{"formula": "BaHf(PO4)2", "sg": "P-3m1, trigonal", "xc": "DFT (r2SCAN)", "shear modulus G [GPa]": 44.9, "Young's modulus E [GPa]": 112, "Poisson's ratio (μ)": 0.24, "density ρ [g cm⁻³]": 4.66, "incompressibility K [GPa]": 65.2, "universal anisotropy index A^U": 0.85}
{"formula": "YRu2Sb2", "sg": "I4/mmm, tetragonal", "xc": "DFT (r2SCAN)", "shear modulus G [GPa]": 44.5, "Young's modulus E [GPa]": 120, "Poisson's ratio (μ)": 0.34, "density ρ [g cm⁻³]": 8.47, "incompressibility K [GPa]": 128, "universal anisotropy index A^U": 0.52}
{"formula": "calcium disulphide", "sg": "I4/mcm, tetragonal", "xc": "DFT (r2SCAN)", "shear modulus G [GPa]": 37.9, "Young's modulus E [GPa]": 94.0, "Poisson's ratio (μ)": 0.24, "density ρ [g cm⁻³]": 2.75, "incompressibility K [GPa]": 59.5, "universal anisotropy index A^U": 1.4}
{"formula": "CaFeIrP2", "sg": "I-4m2", "xc": "DFT (r2SCAN)", "shear modulus G [GPa]": 54.6, "Young's modulus E [GPa]": 135, "Poisson's ratio (μ)": 0.23, "density ρ [g cm⁻³]": 7.41, "incompressibility K [GPa]": 75.5, "universal anisotropy index A^U": 1.4}
{"formula": "Sc6GaS5", "sg": "C2/m, monoclinic", "xc": "DFT (r2SCAN)", "shear modulus G [GPa]": 63.4, "Young's modulus E [GPa]": 156, "Poisson's ratio (μ)": 0.23, "density ρ [g cm⁻³]": 3.78, "incompressibility K [GPa]": 95.9, "universal anisotropy index A^U": 0.55}
{"formula": "C10H24N2O2", "sg": "P2_1, monoclinic", "xc": "r²SCAN+rVV10", "shear modulus G [GPa]": 6.3, "Young's modulus E [GPa]": 16.3, "Poisson's ratio (μ)": 0.29, "density ρ [g cm⁻³]": 1.21, "incompressibility K [GPa]": 12.5, "universal anisotropy index A^U": 1.2}
{"formula": "Zn2Ga2Sn", "sg": "I4/mmm, tetragonal", "xc": "DFT (r2SCAN)", "shear modulus G [GPa]": 18.2, "Young's modulus E [GPa]": 50.0, "Poisson's ratio (μ)": 0.37, "density ρ [g cm⁻³]": 6.89, "incompressibility K [GPa]": 63.9, "universal anisotropy index A^U": 0.70}
{"formula": "YHfRu2", "sg": "P4/mmm", "xc": "DFT (r2SCAN)", "shear modulus G [GPa]": 75.3, "Young's modulus E [GPa]": 195, "Poisson's ratio (μ)": 0.29, "density ρ [g cm⁻³]": 10.8, "incompressibility K [GPa]": 158, "universal anisotropy index A^U": 0.40}
{"formula": "Mg2NiPt", "sg": "I4/mmm, tetragonal", "xc": "DFT (r2SCAN)", "shear modulus G [GPa]": 53.5, "Young's modulus E [GPa]": 139, "Poisson's ratio (μ)": 0.30, "density ρ [g cm⁻³]": 8.59, "incompressibility K [GPa]": 118, "universal anisotropy index A^U": 2.2}
{"formula": "ordered InSb0.75P0.25", "sg": "Pmm2, orthorhombic", "xc": "r²SCAN+rVV10", "shear modulus G [GPa]": 24.5, "Young's modulus E [GPa]": 63.2, "Poisson's ratio (μ)": 0.29, "density ρ [g cm⁻³]": 5.52, "incompressibility K [GPa]": 50.4, "universal anisotropy index A^U": 0.60}
{"formula": "LaYB12", "sg": "P4/mmm, tetragonal", "xc": "DFT (r2SCAN)", "shear modulus G [GPa]": 112, "Young's modulus E [GPa]": 279, "Poisson's ratio (μ)": 0.24, "density ρ [g cm⁻³]": 4.24, "incompressibility K [GPa]": 180, "universal anisotropy index A^U": 2.2}
{"formula": "Ca2CuZn3Ga4", "sg": "P-4m2, tetragonal", "xc": "DFT (r2SCAN)", "shear modulus G [GPa]": 30.2, "Young's modulus E [GPa]": 78.9, "Poisson's ratio (μ)": 0.30, "density ρ [g cm⁻³]": 5.55, "incompressibility K [GPa]": 66.5, "universal anisotropy index A^U": 0.40}
{"formula": "YMgPd5As2", "sg": "P4/mmm, tetragonal", "xc": "DFT (r2SCAN)", "shear modulus G [GPa]": 34.5, "Young's modulus E [GPa]": 95.1, "Poisson's ratio (μ)": 0.38, "density ρ [g cm⁻³]": 8.67, "incompressibility K [GPa]": 128, "universal anisotropy index A^U": 0.75}
{"formula": "HfMn2", "sg": "P6_3/mmc, hexagonal", "xc": "DFT (r2SCAN)", "shear modulus G [GPa]": 90.8, "Young's modulus E [GPa]": 205, "Poisson's ratio (μ)": 0.13, "density ρ [g cm⁻³]": 10.1, "incompressibility K [GPa]": 92.9, "universal anisotropy index A^U": 0.01}
{"formula": "Ti3TeS8", "sg": "R-3m, rhombohedral", "xc": "r²SCAN+rVV10", "shear modulus G [GPa]": 21.7, "Young's modulus E [GPa]": 54.7, "Poisson's ratio (μ)": 0.26, "density ρ [g cm⁻³]": 3.43, "incompressibility K [GPa]": 28.4, "universal anisotropy index A^U": 10}
{"formula": "Sr3RuO6", "sg": "P1, triclinic", "xc": "DFT (r2SCAN)", "shear modulus G [GPa]": 46.2, "Young's modulus E [GPa]": 120, "Poisson's ratio (μ)": 0.30, "density ρ [g cm⁻³]": 5.47, "incompressibility K [GPa]": 102, "universal anisotropy index A^U": 0.15}
{"formula": "La(HCO2)3", "sg": "R3m", "xc": "DFT (r2SCAN)", "shear modulus G [GPa]": 27.9, "Young's modulus E [GPa]": 74.4, "Poisson's ratio (μ)": 0.34, "density ρ [g cm⁻³]": 3.28, "incompressibility K [GPa]": 75.4, "universal anisotropy index A^U": 0.53}
{"formula": "C5H4O2N4", "sg": "P-1, triclinic", "xc": "r²SCAN+rVV10", "shear modulus G [GPa]": 11.4, "Young's modulus E [GPa]": 29.0, "Poisson's ratio (μ)": 0.27, "density ρ [g cm⁻³]": 1.84, "incompressibility K [GPa]": 16.4, "universal anisotropy index A^U": 9.2}
{"formula": "Sr3Pt4Si4", "sg": "Immm, orthorhombic", "xc": "DFT (r2SCAN)", "shear modulus G [GPa]": 41.3, "Young's modulus E [GPa]": 109, "Poisson's ratio (μ)": 0.32, "density ρ [g cm⁻³]": 8.42, "incompressibility K [GPa]": 98.6, "universal anisotropy index A^U": 0.34}
{"formula": "CaIn2Ga", "sg": "P4/mmm, tetragonal", "xc": "DFT (r2SCAN)", "shear modulus G [GPa]": 28.3, "Young's modulus E [GPa]": 70.1, "Poisson's ratio (μ)": 0.24, "density ρ [g cm⁻³]": 5.93, "incompressibility K [GPa]": 44.5, "universal anisotropy index A^U": 0.09}
{"formula": "NbPd6Au", "sg": "P4/mmm, tetragonal", "xc": "DFT (r2SCAN)", "shear modulus G [GPa]": 68.8, "Young's modulus E [GPa]": 184, "Poisson's ratio (μ)": 0.34, "density ρ [g cm⁻³]": 12.5, "incompressibility K [GPa]": 189, "universal anisotropy index A^U": 0.75}
{"formula": "La2Zn7Ga", "sg": "P-4m2, tetragonal", "xc": "DFT (r2SCAN)", "shear modulus G [GPa]": 37.6, "Young's modulus E [GPa]": 96.9, "Poisson's ratio (μ)": 0.29, "density ρ [g cm⁻³]": 6.89, "incompressibility K [GPa]": 76.5, "universal anisotropy index A^U": 0.87}
{"formula": "Y4Ru3Rh", "sg": "Pmmm", "xc": "DFT (r2SCAN)", "shear modulus G [GPa]": 50.0, "Young's modulus E [GPa]": 132, "Poisson's ratio (μ)": 0.32, "density ρ [g cm⁻³]": 8.07, "incompressibility K [GPa]": 119, "universal anisotropy index A^U": 0.38}
{"formula": "chalcopyrite cadmium tin diphosphide", "xc": "r²SCAN+rVV10", "shear modulus G [GPa]": 31.1, "Young's modulus E [GPa]": 80.9, "Poisson's ratio (μ)": 0.30, "density ρ [g cm⁻³]": 4.82, "incompressibility K [GPa]": 67.5, "universal anisotropy index A^U": 0.77, "measured": "density = 4.86 g/cm³ (chalcopyrite, from lattice constants)"}
{"formula": "Y2ScPtAu2In3", "sg": "Amm2, orthorhombic", "xc": "DFT (r2SCAN)", "shear modulus G [GPa]": 42.7, "Young's modulus E [GPa]": 112, "Poisson's ratio (μ)": 0.32, "density ρ [g cm⁻³]": 9.85, "incompressibility K [GPa]": 100, "universal anisotropy index A^U": 1.7}
{"formula": "CaFeAsF", "sg": "P4/nmm", "xc": "DFT (r2SCAN)", "shear modulus G [GPa]": 42.0, "Young's modulus E [GPa]": 105, "Poisson's ratio (μ)": 0.26, "density ρ [g cm⁻³]": 4.79, "incompressibility K [GPa]": 71.2, "universal anisotropy index A^U": 0.19, "measured": "density = 4.89 g/cm³ (ZrCuSiAs type, single crystal, X-ray density); CaFeAsF (Cmme): bulk modulus = 89.4 GPa (powder, 40 K, synchrotron XRD in helium)"}
{"formula": "Sc4PtAl", "sg": "F-43m, cubic", "xc": "DFT (r2SCAN)", "shear modulus G [GPa]": 35.4, "Young's modulus E [GPa]": 93.2, "Poisson's ratio (μ)": 0.32, "density ρ [g cm⁻³]": 5.22, "incompressibility K [GPa]": 84.5, "universal anisotropy index A^U": 0.05}
{"formula": "Fe2CoAl2B2", "sg": "Cmmm", "xc": "DFT (r2SCAN)", "shear modulus G [GPa]": 136, "Young's modulus E [GPa]": 331, "Poisson's ratio (μ)": 0.22, "density ρ [g cm⁻³]": 5.94, "incompressibility K [GPa]": 196, "universal anisotropy index A^U": 0.12}
{"formula": "LaZn11", "sg": "I4_1/amd, tetragonal", "xc": "DFT (r2SCAN)", "shear modulus G [GPa]": 57.4, "Young's modulus E [GPa]": 143, "Poisson's ratio (μ)": 0.24, "density ρ [g cm⁻³]": 7.54, "incompressibility K [GPa]": 91.9, "universal anisotropy index A^U": 0.03, "measured": "density = 7.27 g/cm³ (BaCd11 type, X-ray density, X-ray powder diffraction)"}
{"formula": "Ni2MnSbO6", "sg": "P1, triclinic", "xc": "r²SCAN+U", "shear modulus G [GPa]": 86.8, "Young's modulus E [GPa]": 226, "Poisson's ratio (μ)": 0.30, "density ρ [g cm⁻³]": 6.16, "incompressibility K [GPa]": 186, "universal anisotropy index A^U": 0.13}
{"formula": "InCrF4", "sg": "C2/c, monoclinic", "xc": "r²SCAN+U", "shear modulus G [GPa]": 24.1, "Young's modulus E [GPa]": 59.9, "Poisson's ratio (μ)": 0.24, "density ρ [g cm⁻³]": 4.70, "incompressibility K [GPa]": 38.7, "universal anisotropy index A^U": 2.9}
{"formula": "BaLa2S4", "sg": "Cmcm, orthorhombic", "xc": "r²SCAN+rVV10", "shear modulus G [GPa]": 24.8, "Young's modulus E [GPa]": 65.2, "Poisson's ratio (μ)": 0.31, "density ρ [g cm⁻³]": 4.43, "incompressibility K [GPa]": 58.2, "universal anisotropy index A^U": 0.50, "measured": "BaLa2S4 (Th3P4 type, I-43d): density = 5.09 g/cm³ (X-ray density)"}